When the (110) surface plane of GaBa5 in P4/mmm (11.7 Å thick) is calculated with HSE06, the work function φ is 2.34 eV.
When a neutral Y-on-Sc antisite (site 1 of 4) in AlSc4YN6 in Pm (calculated in a cell of 24 atoms) is calculated with r2SCAN, the theoretical largest energy gap near the Fermi level is 0.606 eV and the theoretical E_gap (HOMO-LUMO) is 0.606 eV.
We ran HSEsol+SOC on the (100) surface of GaAlSb2 in Pmn21 (4.3 Å film) and found that its theoretical band gap is 1.92 eV.
When As substituting for Ge in BaAuGe in P213 (1 in 8) is calculated with PBEsol, the density of states within about 0.4 eV of the Fermi energy is 0.460 states/eV per atom.
We ran SG4 on neutral interstitial H in PdBa6N in C2/m (calculated in a cell of 32 atoms) and found that its density of states within about 0.4 eV of the Fermi energy is 0.999 states/eV per atom.
When InAu4Sb3 in Cm is calculated with TM (remark: doubtful: it includes the strain energy of another functional's geometry), the mixing energy relative to AuSb and AuIn in the P21/m structure is 11.74 meV/atom.
When RbHgF2Br in P21/m is calculated with PET-MAD-S 1.6 (machine-learned potential), the VRH shear modulus G is 6.52 GPa, the modulus of elasticity (Hill average) is 16.75 GPa, the Poisson's ratio from the Hill-averaged bulk and shear moduli is 0.285, the polycrystalline longitudinal elastic wave velocity vl is 2.032 km s⁻¹, the S-wave velocity of the polycrystalline material is 1.115 km s⁻¹ and the Debye temperature derived from elastic moduli is 125.6 K.
When BaSeAsPO8 in Cm is calculated with SevenNet-0 (machine-learned potential) (remark: doubtful: the cell and its end members may not have kept one structure), the mixing energy relative to BaSeP2O8 and BaSeAs2O8 in the C2/m structure is -17.57 meV/atom.
We ran TM on Cu substituting for Mg in Mg2ScPd2 in P-3m1 (1 in 12) (remark: doubtful: it includes the strain energy of another functional's geometry) and found that its substitution energy is 0.89 eV.
When a neutral Rb vacancy in Rb2MgZnF6 in P4/mmm (30-atom cell) is calculated with SOGGA, the M_tot per cell is 0.986 Bohr magnetons and the maximum local spin moment is 0.114 Bohr magnetons.
We ran HSE06 on PbCdO3 in R-3 and found that its theoretical band gap is 1.26 eV.
Experimentally, undoped GaTaO4 (P2/c) has a band gap of 4.61 eV (powder, diffuse reflectance). When a neutral Ta-on-Ga antisite in gallium tantalate in Pnc2 (calculated in a cell of 24 atoms) is calculated with HSE06, the theoretical largest energy gap near the Fermi level is 3.259 eV and the theoretical E_gap (HOMO-LUMO) is 1.474 eV.
We ran LDA on Pb3TeSeBr2 in P-1 (remark: doubtful) and found that its hole effective mass mh* harmonically averaged over directions is 0.438 m_e.
We ran HSE06 on Pd6CuIn5 in C2/m and found that its density of states within about 0.4 eV of the Fermi energy is 0.305 states/eV per atom.
We ran HSE12 on the (110) surface plane of NiZrHf2 in P4/mmm (8.9 Å thick) and found that its theoretical band gap is 0.00 eV.
We ran r2SCAN on the (110) surface plane of Cr3W2V in P4/mmm (8.4 Å thick) and found that its work function φ is 4.86 eV.
We ran HSE06 on Al2MnCr in P4mm and found that its density of states within about 0.2 eV of the Fermi energy is 0.287 states/eV per atom and its avg. Fermi velocity vF is 3.713 10⁵ m/s.
We ran EAM (force field) on Cu6Co3TiZr2 in Fmmm (remark: doubtful: it relaxed to a cell whose proportions differ from the given one's by over 8%) and found that its average volume per atom is 13.3 Å³/atom.
When the (11-20) surface plane of AlGa2Ni2 in P-3m1 (4.0 Å thick) is calculated with HISS+SOC, the theoretical band gap is 0.00 eV.
We ran LDA on Ga substituting for Ge in chalcopyrite ZnGeAs2 in I-42d (1 in 10) (remark: doubtful: it includes the strain energy of another functional's geometry) and found that its substitution energy is -0.30 eV.
We ran r2SCAN on GaNiPdSc in F-43m and found that its lattice constant a is 6.179 Å.
When the (010) surface plane of SnMgPAs in Cc (8.5 Å thick) is calculated with PBEsol, the γ_surf is 0.67 J/m^2.
When the (101) surface plane of tetragonal molybdenum dioxide (7.8 Å thick) is calculated with HSE06 (remark: doubtful), the maximum local spin moment is 1.473 Bohr magnetons.
When a neutral Zn-on-Cd antisite in Zn5CdS5Se in R3 (calculated in a cell of 48 atoms) is calculated with HSE06, the theoretical largest energy gap near the Fermi level is 2.927 eV and the theoretical E_gap (HOMO-LUMO) is 2.927 eV.
When an As substitutional on Cu in L12 Cu3Pd in Pm-3m (1 out of 24) is calculated with PBEsol, the density of states within about 0.4 eV of the Fermi energy is 0.319 states/eV per atom.
We ran r2SCAN on the (001) surface plane of Mo2TaTi in Cmcm (9.0 Å thick) and found that its avg. NN distance rNN is 2.701 Å, its film thickness measured between the outermost atomic centers is 6.708 Å and its shortest nearest-neighbor distance is 2.667 Å.
When the (11-20) surface plane of PdIrRu in P3m1 (4.1 Å thick) is calculated with PBEsol, the work function φ is 4.77 eV.
When Hf substituting for Pu in PuGa6 in P4/nbm (1 in 4) is calculated with LDA (remark: not the ground state), the density of states within about 0.4 eV of the Fermi energy is 0.926 states/eV per atom, the spin polarization near EF is 71.86 %, the M_tot per cell is 16.22 Bohr magnetons and the maximum local spin moment is 4.949 Bohr magnetons.
When a Lu substitutional on Y in ScY4Se4 in I4/m (1 out of 16) is calculated with PBEsol, the density of states within about 0.4 eV of the Fermi energy is 0.615 states/eV per atom.
We ran r2SCAN+D3(BJ) on ordered NiS0.5Se1.5 in C2/m and found that its average distance between S and its 3 nearest neighbours is 2.252 Å.
When Zn4AgPd5 in P4/mmm is calculated with PBEsol, the average volume per atom is 14.1 Å³/atom.
When the (100) surface of V2Pd in P4/nmm (7.4 Å film) is calculated with PET-OMat-S (machine-learned potential), the γ_surf is 2.26 J/m^2.